Q: What does r2SCAN give for monoclinic Ag₂ThAu₂Se₄ (space group C2/m, #12)?
A: The energy of formation is -0.63 eV per atom.

Task: estimate the LDA result for BaNiO2 (space group Cmcm) (+3.6% shear strain between [001] and [010]).
Answer: lowest optical phonon at the zone centre (negative if imaginary) 56.63 cm⁻¹

Task: estimate the rigid-ion Morse (force field) result for rutile GeO2 (space group P42/mnm).
Answer: volume 9.4 Å³ per atom
Measurements on it find a volume of 9.26 Å³/atom (diffraction).

Q: What does PET-OMat-S (machine-learned potential) give for tetragonal MgHgS₂ (space group I-42d, #122)?
A: The energy of formation is -0.77 eV per atom.

Q: What does HSE06 give for tetragonal BaPtAl₃ (space group I4mm, #107)?
A: The calculated band gap is 0.00 eV.

Q: What does PBEsol give for Zr4RuCu (space group P4/mmm)?
A: The volume is 18.7 Å³ per atom.

Task: estimate the r2SCAN result for tetragonal PtAu₂Zn (space group I-4m2, #119) (remark: without LO-TO splitting).
Answer: top optical phonon 162 cm⁻¹

Task: estimate the r2SCAN result for Ba3SrTa2O9 (space group P-3m1).
Answer: mean electronic relative permittivity 4.096, long-wavelength refractive index (mean over directions) 2.024 and birefringence (extraordinary less ordinary index) -0.055

Q: What does AFQMC give for AgBSiO4 (space group I-4)?
A: The cohesive energy is 5.787 eV/atom.

Q: What does r2SCAN give for triclinic Sc₂TaNbO₈ (space group P-1, #2)?
A: The hole mass (harmonic mean over directions) is 2.648 m_e and the highest zone-centre vibration of the computed cell is 850.1 cm⁻¹.

Q: What does PBEsol give for trigonal Ba₃SeTe₂ (space group P-3m1, #164)?
A: The density is 5.234 g/cm³, the mean distance to the nearest neighbour is 3.383 Å, the lattice constant a is 4.809 Å, the lattice constant c is 11.82 Å and the mean distance from the Ba site to its 6 nearest neighbours is 3.405 Å.

Q: What does PET-OMat-S (machine-learned potential) give for tetragonal WPt₂Ni (space group I-4m2, #119)?
A: The energy of formation is -0.20 eV per atom.

Task: estimate the PBEsol result for Ta2PtCu3 (space group R-3m).
Answer: density of states within about 0.2 eV of the Fermi level 1.097 states/eV per atom

Q: What does r²SCAN+D3(BJ) give for tetragonal BaZnAgGe₂ (space group I-4m2, #119)?
A: The volume is 21.9 Å³ per atom.

Q: What does r2SCAN give for orthorhombic Bi₃PS₂ (space group Immm, #71)?
A: The lowest optical phonon at the zone centre (negative if imaginary) is -31.55 cm⁻¹.

Task: estimate the r²SCAN+D3(BJ) result for monoclinic CuAuS₄Cl₂ (space group C2, #5).
Answer: volume 23.3 Å³ per atom